First-principles data

Q: What does HSE06 hybrid DFT give for Mg$_2$Li (C2/c)?
A: The density of states within about 0.2 eV of the Fermi level is 0.368 states/eV per atom.

Q: What does DFT (PBEsol) give for ordered Hf$_{0.25}$Zr$_{0.75}$O$_2$ (C222)?
A: The static dielectric constant is 15.2.

Task: estimate the GLLB-SC result for MgTe (F-43m) (-3% biaxial strain in the (111) plane).
Answer: calculated smallest direct gap 4.479 eV
In experiments on unstrained MgTe (F-43m), the band gap is 3.6 eV.

Task: estimate the r2SCAN meta-GGA result for MgAs$_2$O$_6$ (C2/m) (remark: doubtful: two programs disagree under PBEsol).
Answer: static dielectric constant 20.0

Task: estimate the GFN1-xTB (tight binding) result for NbTi$_3$N$_4$ (Pmmm) (remark: without LO-TO splitting).
Answer: highest zone-center phonon frequency 486 cm-1

Task: estimate the HSE06 hybrid DFT result for InGa$_3$N$_3$As (Cm).
Answer: volume 14.9 Å³/atom

Task: estimate the r2SCAN meta-GGA result for CdSe (Cmc2$_1$).
Answer: calculated band gap 1.10 eV
Measurements on CdSe (α, P63mc) find a band gap of 1.74 eV (298 K).

Q: What does r2SCAN+SOC give for Zr3CuAl3Ge2 (P-62m) (remark: doubtful: the average over energy may be far from the value at the Fermi level itself, and can even change the other way)?
A: The density of states within about 0.2 eV of the Fermi level is 0.267 states/eV per atom.